Simulation summary

compound & space group & case & method & remark & result & lab value \\
\hline
hexagonal CdTe & - & -3% isotropic strain within the (0001) plane & SevenNet-0 (machine-learned potential) & - & energy relative to the unstrained cell 11.31 meV/atom; mean in-plane stress, positive in tension -1.617 GPa & - \\
beta-Si$_3$N$_4$ & - & -0.8% isotropic strain within the (0001) plane & GGA-PBEsol & - & calculated band gap 4.0 eV & unstrained Si3N4 (amorphous): band gap 5.0 eV (approximate value) \\
Ge1 Si9 & R3m & - & Tersoff (force field) & - & volume 20 Å³/atom & - \\
Al2 In1 O6 Sc1 & R32 & R32 ordering, 0% unlike pairs & GGA-PBEsol & - & formation energy -2.8 eV/atom & - \\
Al7 Ni1 Pt2 Ru4 & P4mm & pressure: 12 GPa & GGA-PBEsol & - & volume 13 Å³/atom & - \\
Bi1 O1 Se1 Tl1 & P4/mmm & - & SevenNet-l3i5 (machine-learned potential) & - & shear modulus (Hill average) 19.91 GPa; Young's modulus (Hill average) 54.60 GPa; elastic constant C11 92.96 GPa; elastic constant C12 78.19 GPa; elastic constant C13 40.34 GPa; elastic constant C33 131.1 GPa & - \\
NaLiPd6 & C2/m & -1% biaxial strain in the (001) plane & r²SCAN & - & longest distance from Li to its first shell of neighbours 2.764 Å; strain normal to the (001) plane 1.278 % & - \\
cubic CeO$_2$ & - & +3% strain applied along the [111] axis & GGA-PBE & without LO-TO splitting & highest zone-center phonon frequency 413 cm-1 & unstrained CeO2 (fluorite, Fm-3m): highest zone-centre phonon 465 cm⁻¹ \\
N1 Ti2 & R$\bar{3}$m & - & PET-MAD-S 1.6 (machine-learned potential) & - & bulk modulus 167 GPa & - \\
Ge1 O8 Si1 Sn4 & P3m1 & - & PW91 & doubtful & mean electron effective mass 0.90 m_e & - \\
Ga1 In1 N2 & P4/mmm & cell parameters taken from InScN$_2$ & GGA-PBE & - & bulk modulus 129 GPa & - \\
TaNbAsP & Imm2 & +1.5% uniaxial strain along [100] & PET-MAD-S 1.6 (machine-learned potential) & - & volume 17 Å³/atom & - \\
Cd2 S1 Se1 & P3m1 & - & GGA-PBEsol & without LO-TO splitting & highest zone-center phonon frequency 263 cm-1 & - \\
Cl8 N1 W2 & P$\bar{1}$ & +2% isotropic strain within the (001) plane & rev-vdW-DF2 & - & energy relative to the unstrained cell 0.657 meV/atom; mean in-plane stress, positive in tension 0.391 GPa & - \\
Pb1 Si5 & P3m1 & - & PW91 & - & density of states within about 0.2 eV of the Fermi level 0.141 states/eV per atom & - \\
As1 Ca1 P1 Zn2 & P3m1 & - & GGA-PBEsol & - & density 4.722 g/cm³; mean distance to the nearest neighbour 2.551 Å; lattice constant a 4.056 Å; lattice constant c 6.829 Å; mean distance from the Ca site to its 6 nearest neighbours 2.936 Å & - \\
Se4 Ti1 Zr1 & I$\bar{4}$m2 & (001) biaxial strain, ε$_∥$ = +4.5%, ε$_⊥$ = 0 & LDA & - & energy relative to the unstrained cell 53.86 meV/atom; mean in-plane stress, positive in tension 7.596 GPa & - \\
Cd1 Se2 Zn1 & P$\bar{4}$m2 & - & r2SCAN+D3(BJ)-ATM & - & calculated band gap 1.3 eV & Cd1 Se2 Zn1 (alloy, F-43m): band gap 2.1 eV (experimental value quoted from Adachi's 2009 compilation) \\
C1 Hf4 N2 & Cmme & (001) biaxial strain, ε$_∥$ = +1.6%, ε$_⊥$ = 0 & GGA-PBEsol & - & calculated band gap 0.0 eV & - \\
B2 LuAu & - & -1% isotropic strain within the (111) plane & PET-OMat-S (machine-learned potential) & - & energy relative to the unstrained cell 2.035 meV/atom; mean in-plane stress, positive in tension -1.501 GPa & - \\
Eu2 S1 Te1 & P4/mmm & ε = +2% along [001], all other strain components zero & MACE-MPA-0 (machine-learned potential) & - & energy relative to the unstrained cell 3.596 meV/atom; uniaxial stress, positive in tension 1.810 GPa & - \\
La1 Mg2 Nb1 O6 & Fm$\bar{3}$m & - & SevenNet-l3i5 (machine-learned potential) & - & volume 16 Å³/atom & - \\
As2 Zn3 & Pn$\bar{3}$m & - & PW91 & doubtful & density of states within about 0.2 eV of the Fermi level 0.159 states/eV per atom & - \\
Nb2 S1 Se3 & P3m1 & - & GGA-PBEsol & - & calculated band gap 0.0 eV & - \\